We ran HSE06 on Al₂BeGeN₄ [I4̄2m, no. 121] and found that its theoretical min. direct gap is 4.52 eV and its theoretical SOC-corrected band gap is 4.51 eV. We ran HSE06 on CuSbTe₂ [P3m1, no. 156] and found that its theoretical min. direct gap is 0.86 eV. When MgHgSb2 [P21/c] is calculated with HSE06, the theoretical min. direct gap is 0.65 eV. When In₄Mg₂S₅Se₃ [P3m1, no. 156] is calculated with HSE06, the theoretical min. direct gap is 1.12 eV. We ran HSE06 on O₅Ta₂ [C2/m, no. 12] and found that its theoretical min. direct gap is 4.70 eV, its mass density is 7.61 g/cm3 and its energy relative to competing phases is -114 meV/atom. As measured, O5Ta2 (Amm2) has a band gap of 4.0 eV (powder, diffuse reflectance). As measured, O5Ta2 (rhombic) has a density of 8.2 g/cm³. We ran HSE06 on CaHfNi₂Sb₂ [I4̄2d, no. 122] and found that its theoretical min. direct gap is 0.51 eV. When HfO₈Ti₃ [P4̄m2, no. 115] is calculated with r2SCAN+U, the theoretical min. direct gap is 2.82 eV. When Ga₅KTe₈ [P2, no. 3] is calculated with r2SCAN, the theoretical min. direct gap is 0.75 eV. We ran HSE06 on Ag₃Ge₃P₆Sn₂ [I4̄3m, no. 217] and found that its theoretical min. direct gap is 0.53 eV. When CsGaP₂ [P2₁/c, no. 14] is calculated with HSE06, the theoretical min. direct gap is 2.66 eV. We ran HSE06 on Cs₂O₆SeW [Pnma, no. 62] and found that its theoretical min. direct gap is 4.89 eV, its theoretical SOC-corrected band gap is 4.74 eV, its mass density is 5.20 g/cm3 and its energy relative to competing phases is 7 meV/atom. We ran HSE06 on AlGa₃N₄ [I4̄2m, no. 121] and found that its theoretical min. direct gap is 3.63 eV, its theoretical SOC-corrected band gap is 3.62 eV, its mass density is 5.45 g/cm3 and its energy relative to competing phases is 14 meV/atom. In the lab, Al0.25Ga0.75N (alloy) shows an optical gap of 4.2 eV (film, nanostructure, 10 K, approximate absorption edge, waveguide layer in GaN quantum dot heterostructure, photoluminescence excitation). In the lab, AlGa3N4 (alloy, P63mc) shows a band gap of 3.95 eV (film, 106 nm, 300 K, spectroscopic ellipsometry). When BeH₂ [Ibam, no. 72] is calculated with HSE06+D3, the theoretical min. direct gap is 6.12 eV, the mass density is 0.66 g/cm3 and the energy relative to competing phases is 64 meV/atom. As measured, BeH2 (amorphous) has a density of 0.65 g/cm³ (298 K). We ran HSE06 on MnO₂ [Pbcn, no. 60] and found that its theoretical min. direct gap is 2.54 eV, its mass density is 5.35 g/cm3 and its energy relative to competing phases is 26 meV/atom. In the lab, MnO2 (phase not stated) shows a density of 5.118 g/cm³ (298 K). In the lab, MnO2 (pyrolusite, P42/mnm) shows a band gap of 0.25 eV. We ran HSE06 on BBiMgO₆Si [P2₁/c, no. 14] and found that its theoretical min. direct gap is 4.81 eV, its mass density is 5.84 g/cm3 and its energy relative to competing phases is 77 meV/atom. When AlAsSi₈ [R3m, no. 160] is calculated with r2SCAN, the theoretical min. direct gap is 1.56 eV and the theoretical SOC-corrected band gap is 0.74 eV.